| Crystal | Space group | Case | experiment | Functional | Result |
|---|---|---|---|---|---|
| Hg3ZnTe4 | R3m | - | - | HISS | cell volume per atom 33.0 Å^3/atom |
| defect chalcopyrite MnGa<sub>2</sub>S<sub>4</sub> | - | under biaxial strain of -1.5% in the (001) plane | unstrained MnGa2S4 (I-4): band gap 3.47 eV (single crystal, in the basal plane, spectroscopic ellipsometry) | DD-r2SCANH | theoretical electronic band gap 3.61 eV |